{"formula": "tetragonal CoEuO2", "sg": "P4/mmm", "xc": "r2SCAN", "density [g/cc]": 8.21, "energy relative to competing phases [meV/atom]": 147, "atomization energy per atom [eV per atom]": 5.28, "N(E_F) [per eV per atom]": 1.08}
{"formula": "ZrCuSiP", "sg": "P4/nmm", "case": "compare: mixture", "xc": "PBEsol against the same mixture", "ΔE vs. competing-phase mixture (PBEsol) [meV/atom]": -41}
{"formula": "orthorhombic Fe2BaTe3", "sg": "Amm2", "xc": "r2SCAN+rVV10", "formation energy [eV per atom]": -0.74}
{"formula": "orthorhombic YLaS3", "sg": "Pnma", "xc": "HSE06", "calculated energy band gap [eV]": 1.60, "experiment": "YLaS3 (P21/m): band gap = 2.0 eV (at an unstated temperature)"}
{"formula": "monoclinic AlMg3BN4", "sg": "P2/m", "xc": "r2SCAN", "calculated energy band gap [eV]": 2.93}
{"formula": "monoclinic UCdSr2O6", "sg": "P21/c", "xc": "r2SCAN", "total magnetic moment per atom [μB/atom]": 0.00}
{"formula": "monoclinic Hf2CrCN2", "sg": "C2/m", "xc": "r2SCAN", "formation energy [eV per atom]": -1.25}
{"formula": "orthorhombic ReWHf", "sg": "Imma", "xc": "r2SCAN", "calculated energy band gap [eV]": 0.00}
{"formula": "ThGeTe", "sg": "P4/nmm", "xc": "PBE", "cell volume per atom [Å³ per atom]": 27.5}
{"formula": "Rb3NiO2(O2)2", "sg": "P1", "xc": "r2SCAN+U", "site magnetic moment (max.) [μ_B]": 0.79, "μ_0M [T]": 0.12, "FM stabilisation energy against the most favourable competing order [meV per magnetic atom]": -4}
{"formula": "cubic LuTlFr2Cl6", "sg": "Fm-3m", "xc": "HSEsol", "calculated energy band gap [eV]": 5.08}
{"formula": "monoclinic FeCu2Li3O6", "sg": "C2/m", "case": "start: HSE06", "xc": "G0W0@HSE06", "bandgap from single-shot GW on top of HSE06 [eV]": 2.37, "smallest same-spin direct gap from G0W0 on top of HSE06 [eV]": 2.80, "spin splitting of the conduction band edge (HSE06+G0W0) [eV]": 4.26, "energy separation between spin-up and spin-down valence band maxima from one-shot GW on HSE06 [eV]": 0.40}